DFT results

formula & space group & case & expt. & theory & remark & result \\
\hline
Al₃P₂As & #25 & +2.4% shear strain between [001] and [100] & - & PET-MAD-S 1.6 (machine-learned potential) & without LO-TO splitting & top optical phonon 461 cm⁻¹ \\
Sn₂HgSeTe₂ & #164 & - & - & PBE & - & density of states within about 0.2 eV of the Fermi level 0.373 states/eV per atom \\
MnCoSb₂As₂ & #6 & - & - & PBE & - & shortest distance from Mn to its first shell of neighbours 2.423 Å; longest distance from Mn to its first shell of neighbours 2.669 Å \\
titanium niobium nitride (Ti₃Nb₂N₅) & #166 & - & - & SevenNet-0 (machine-learned potential) & - & lowest optical phonon at the zone centre (negative if imaginary) 88.76 cm⁻¹ \\
magnesium cadmium zinc oxide (MgCdZn₄O₆) & #8 & -2.4% uniaxial strain along [010] & - & mBJ & - & hole mass (harmonic mean over directions) 1.152 m_e \\
Li-Pr-Tl compound LiPrTl₂ & #166 & -3.6% biaxial strain in the (10-10) plane, other dimensions held & - & MACE-MPA-0 (machine-learned potential) & - & energy relative to the unstrained cell 19.19 meV/atom; mean in-plane stress, positive in tension -3.507 GPa \\
AlBNP & P3m1 & -2% biaxial strain in the (0001) plane & - & PET-OMat-S (machine-learned potential) & - & volume 11.2 Å³ per atom \\
zinc oxide (ZnO) & #216 & +3% biaxial strain in the (111) plane & unstrained ZnO (P63mc): hole mass 0.59 m_e (overall value) & BLYP & - & hole mass (harmonic mean over directions) 0.406 m_e; energy relative to the unstrained cell 14.63 meV/atom; mean in-plane stress, positive in tension 6.552 GPa \\
Be-Ru-Pt compound Be₂RuPt & #123 & at 2 GPa & - & PBEsol & - & volume 10.7 Å³ per atom \\
MoSSe & - & 2D sheet, +2% biaxial strain in its plane & - & LDA & - & lowest optical phonon at the zone centre (negative if imaginary) 127.0 cm⁻¹ \\
Ni3Ag3Sn2 & Pmm2 & -0.8% uniaxial strain along [001] & - & PBE & - & computed band gap 0.00 eV \\
ZrSiO₄ & #113 & - & ZrSiO4 (I41/amd): volume 10.95 Å³/atom (diffraction) & r2SCAN+D3(BJ)-ATM & - & volume 10.1 Å³ per atom \\
Ru-Ir compound RuIr & #123 & - & - & SevenNet-l3i5 (machine-learned potential) & - & energy of formation -0.02 eV per atom \\
ordered CdS₀.₅Se₀.₅ & #156 & P3m1 order with 50% unlike pairs & - & vdW-DF-C09 & doubtful: it includes the strain energy of another functional's geometry & energy relative to the P3m1 order with 25% unlike pairs 0.309 meV/atom \\
HgZn3S2Se2 & Cm & - & - & Stillinger-Weber (force field) & without LO-TO splitting & top optical phonon 440 cm⁻¹ \\
CdSnO2 & P4mm & at 2 GPa & - & LDA & - & computed band gap 0.18 eV \\
CdI2-type HfSe₂ & - & - & smallest direct gap 2.02 eV (1T, reflectivity) & HSE03 & - & computed smallest direct gap 1.935 eV \\
zirconium oxide (Zr₃O) & #155 & +0.75% shear strain between [0001] and [1-100] & - & PET-MAD-S 1.6 (machine-learned potential) & - & energy relative to the unstrained cell 0.255 meV/atom; shear stress 0.576 GPa \\
yttrium indium aluminum nitride (Y₃In₂Al₃N₈) & #8 & - & - & PBEsol & doubtful & hole mass (harmonic mean over directions) 0.729 m_e \\
Pt-Cu compound PtCu₃ & #12 & -1.5% biaxial strain in the (100) plane & - & MEAM (force field) & - & volume 12.6 Å³ per atom \\
tungsten molybdenum nitride (W₂MoN₃) & #156 & +2% biaxial strain in the (0001) plane, other dimensions held & - & PET-MAD-S 1.6 (machine-learned potential) & - & energy relative to the unstrained cell 13.63 meV/atom; mean in-plane stress, positive in tension 9.139 GPa \\
Mn3PtNi2Sb3 & P3m1 & -1% biaxial strain in the (0001) plane & - & SevenNet-0 (machine-learned potential) & - & energy relative to the unstrained cell 1.347 meV/atom; mean in-plane stress, positive in tension -1.162 GPa \\
indium gallium aluminum sulfide (In₂GaAlS₆) & #8 & - & - & LDA & - & hole mass (harmonic mean over directions) 0.962 m_e \\
Ni-Co-Pd compound NiCo₅Pd₂ & #156 & - & - & LDA & - & density of states within about 0.2 eV of the Fermi level 1.008 states/eV per atom; spin polarisation near the Fermi level -50.66 %; largest spin moment on one atom 1.678 μB \\